Calculated properties

KInSe2 in Fdd2, #43; HSE06+D3; calculated minimum direct energy gap: 2.46 eV; density: 4.31 g/cm3; vs experimental value: KInSe2 (C2/c): optical gap 2.71 eV (at an unstated temperature, from a Tauc plot of absorption, on a film)
ZnInAsS in R3m; AMSET without the carriers' screening of phonons (r²SCAN's bands fitted to HSE06's, with spin-orbit coupling); μ_h (AMSET, 600 K): 45 cm² V⁻¹ s⁻¹; maximum p-type power factor at 600 K from AMSET: 9.8 μW/(cm K²); thermoelectric power from AMSET for 10¹⁹ holes/cm³ at 600 K: 297 μV K⁻¹; peak p-type ZT at 600 K with an assumed lattice thermal conductivity: 0.33; AMSET hole mobility along the second-best axis at 600 K: 65 cm² V⁻¹ s⁻¹; hole POP scattering rate at 600 K (undoped crystal): 90.9 per ps